Computed values

Mo2 Ta2 W1 in I4mm, no. 107 was studied in PET-OMat-S (machine-learned potential), where its isotropic shear modulus μ (Hill approximation) equals 85.11 GPa, its Young's modulus E in the Hill approximation equals 228.1 GPa, its C11 equals 387.5 GPa, its C12 equals 164.8 GPa, its C13 equals 163.3 GPa and its C33 equals 381.1 GPa. Co2 Ga1 Sc3 in P4/mmm, no. 123 (-1.2% [001] uniaxial strain) was studied in DFT (r2SCAN), where its mean transverse strain ε_trans equals 0.349 %. C1 Nb1 Ta1 in P31m, no. 157 was studied in DFT-PBEsol (remark: without LO-TO splitting), where its highest Γ-point phonon frequency equals 683 cm^-1. In1 Se1 in C2/m, no. 12 (-0.75% (100) biaxial strain) was studied in HSE06+D3, where its calculated minimum direct energy gap equals 2.067 eV. Experimentally, unstrained In1 Se1 (rhombohedral, R3m) has a smallest direct gap of 1.35 eV. Within DFT (r2SCAN), Cs1 K1 O4 Os1 in I-4, no. 82 (in the unit cell of CsRbOsO4) is found to have an average nearest-neighbor distance of 2.101 angstrom and a ⟨d⟩ from the K site to its 4 NNs of 2.694 angstrom. O6 Ru2 Sr1 in P-31m, no. 162 (-0.8% (10-10) biaxial strain) was studied in DFT (r2SCAN), where its c equals 5.067 angstrom, its mass per unit volume equals 5.284 g cm⁻³, its average nearest-neighbor distance equals 1.990 angstrom, its shortest O–neighbor distance in the first coordination shell equals 1.923 angstrom, its largest O–ligand distance in the first coordination shell equals 1.931 angstrom and its lattice strain perpendicular to the (10-10) planes equals 0.756 %. As measured, unstrained O6 Ru2 Sr1 (P-31m) has a = 5.204, c = 5.234 Å (295 K, X-ray powder diffraction). Ca1 P1 Pd2 Si1 in I4mm, no. 107 (in the unit cell of CaPd2PAs) was studied in r2SCAN-L, where its density of electronic states g(E) within roughly 0.2 eV on either side of the Fermi level equals 0.451 states/eV per atom. O1 Se3 Te1 in P1, no. 1 (+2% (010) biaxial strain) was studied in DFT-PBEsol, where its lowest optical phonon frequency at Γ (imaginary shown as negative) equals 35.66 cm^-1. YBiV2O8 in I-4m2 was studied in AM05, where its volume equals 14.0 Å³/atom. Cd1 Co4 Hf2 Zn1 Zr2 in C2, no. 5 was studied in BEEF-vdW, where its calculated VBM–CBM gap equals 0.00 eV. B1 Ca2 Co2 Si1 in Immm, no. 71 was studied in DFT-PBEsol, where its lowest optical phonon frequency at Γ (imaginary shown as negative) equals 89.95 cm^-1. C2 Hf1 Si1 in R3m, no. 160 was studied in DFT-PBEsol, where its lowest optical phonon frequency at Γ (imaginary shown as negative) equals 124.8 cm^-1. Al1 Br2 I1 in P-1, no. 2 (2 GPa) was studied in HSE06+D3, where its volume equals 31.7 Å³/atom. Within evGW0@r2SCAN, F1 H2 Na3 in I4/mmm, no. 139 is found to have a calculated minimum direct energy gap of 8.435 eV. Al1 As2 In5 N4 in P3m1, no. 156 was studied in MGGAC, where its density of electronic states g(E) within roughly 0.4 eV on either side of the Fermi level equals 0.123 states/eV per atom. Sb3AsS2Se4 in Cm was studied in rVV10 (remark: doubtful: the gap is so narrow that the bands may be inverted), where its CBM effective mass equals 0.44 m₀.